Simulation summary

Formula & Symmetry & System & experimental value & Functional & Remark & Result \\
\hline
Ca$_{2}$Dy$_{2}$Ti$_{2}$TaNbO$_{8}$N$_{4}$ & P1 & - & - & r2SCAN & - & mean atomic volume 12 Å³ per atom \\
Sr$_{2}$AlSn$_{3}$ & R3m & - & - & r2SCAN with the coupling to phonons & - & electronic specific heat coefficient γ calculated with r2SCAN 5.12 mJ/(mol K²) \\
Ga$_{6}$TeSe$_{4}$S$_{4}$(001) surface & Pmmn & - & - & r2SCAN+rVV10 & - & ionisation energy 4.9 eV \\
Zr3TiO8 & I-42m & (110) surface & - & r2SCAN & - & surface energy per unit area 1.6 J m⁻² \\
tantalum(V) oxybromide & P4$_{2}$/mnm & - & - & HSE06+D3 & relaxed again to a volume 9% smaller than its try's & Raman scattering efficiency of the strongest peak above 50 cm⁻¹ (HSE06) 811.8 10⁻⁹ per cm and steradian; sum of HSE06 scattering efficiencies of all Raman peaks above 50 cm⁻¹ excluding longitudinal optical phonons 3122.3 10⁻⁹ per cm and steradian; fraction of the total integrated Raman intensity in the strongest peak (HSE06) 26 %; highest Γ-point phonon frequency without LO–TO splitting (HSE06) 440 cm⁻¹ \\
ScHf$_{4}$C$_{5}$ & I4/m & - & - & r2SCAN & - & net magnetization 0.0 μB per atom \\
Ca$_{6}$ZrO$_{8}$ & Fm$\bar{3}$m & - & - & r2SCAN & - & K$_{0}$ 108 GPa \\
LiTiAl$_{2}$ & I4/mmm & - & - & r2SCAN & - & net magnetization 0.0 μB per atom \\
MgTi2O5 & Cmc21 & - & MgTi2O5 (Cmcm): volume 11.37 Å³/atom (diffraction) & r2SCAN & - & mean atomic volume 11 Å³ per atom \\
Ni$_{2}$PdP & Cmcm & - & - & r2SCAN & - & current spin polarization (I$_{maj}$ − I$_{min}$)/(I$_{maj}$ + I$_{min}$) 0.00 %; lowest Drude plasma frequency in any crystal direction 3.68 eV; ω$_{p}$ (maximum over directions) 5.35 eV; resistivity × mean free path (ρλ) 12.4 10⁻¹⁶ Ω m²; ρλ along the best axis 8.3 10⁻¹⁶ Ω m²; highest ρλ among the transport axes 17.4 10⁻¹⁶ Ω m² \\
MnCrVO6 & P-421m & - & - & HSEsol & - & mean atomic volume 9 Å³ per atom \\
Mg$_{2}$Cd$_{2}$SeS$_{3}$ & R3m & temperature: 300 & - & Boltzmann equation in PET-MAD, on a structure that the potential relaxed and DFT didn't & - & wave-like tunneling fraction of κ$_{L}$ at 300 K from the Boltzmann transport equation with a machine learning potential 1.93 %; 4ph share of the total scattering rate of heat-carrying phonons at 300 K (phonon BTE with an ML potential) 17.4 %; phonon mean free path at which the normalized cumulative κ$_{L}$ reaches 0.5 (BTE with an MLFF, T = 300 K) 36.1 nm; κ$_{lat}$ (a axis, 300 K, MLIP-BTE) 8.63 W/m·K; lattice thermal conductivity along the b axis at 300 K from the Boltzmann transport equation with a machine-learning potential 8.63 W/m·K; κ$_{L}$ along c at 300 K (MLIP-BTE) 3.59 W/m·K \\
(BF$_{3}$)(CF$_{4}$)$_{2}$(ClO$_{2}$F) & P1 & (001) facet & - & r2SCAN+rVV10 & - & surface energy per unit area 0.1 J m⁻² \\
MnZn$_{3}$ & Pnma & - & - & r2SCAN & - & shear modulus μ 45 GPa; Young's modulus E 117 GPa \\
V$_{2}$SiO$_{4}$ & Fd$\bar{3}$m & temperature: 600 & - & Boltzmann equation in the hybrid HSE06 & - & mean relative phonon linewidth at 600 K (BTE, HSE06) 1.97 %; relative weight of the Wigner coherence term in κ$_{lat}$ at 600 K (BTE with the HSE06 hybrid functional) 5.34 % \\
SrHfZr$_{2}$N$_{4}$ & R$\bar{3}$m & - & - & r2SCAN, from the Fermi surface & - & average plasma frequency 4.68 eV \\
copper(I) aluminate & P6$_{3}$/mmc & - & - & HSE06 & - & κ$_{L}$ along the highest-κ$_{L}$ direction (BTE, HSE06, 300 K) 76.56 W/m·K \\
RbLuYSbO6 & C2 & - & - & r2SCAN & - & mean atomic volume 16 Å³ per atom \\
Cu$_2$Te$_4$TiZn & P3$_1$ & temperature: 900, bands: hse06, carriers: holes, doping: 19 & - & strained cells' stresses (r2SCAN) & - & longitudinal modulus used as AMSET input 58 GPa \\
L12 TaCo$_{3}$ & Pm$\bar{3}$m & - & - & r2SCAN & - & shear modulus μ 91 GPa; Young's modulus E 243 GPa \\
NaVWO$_{6}$ & F$\bar{4}$3m & - & - & r2SCAN+U & - & mean atomic volume 12 Å³ per atom \\
strontium bromide & Pbca & - & - & HSE06 & - & calculated band gap E$_{g}$ 5.7 eV \\
CH2O2F2·HF & P-1 & - & - & HSE06 & - & calculated minimum direct energy gap 9.82 eV \\
Sr$_{2}$AuO$_{3}$ & C2/m & - & - & r2SCAN with independent particles and HSE06's gap, where absorption reaches 1 per μm & by direct transitions alone, 0.09 eV above the indirect gap & optical absorption edge taken at α = 1 μm⁻¹ 2.38 eV \\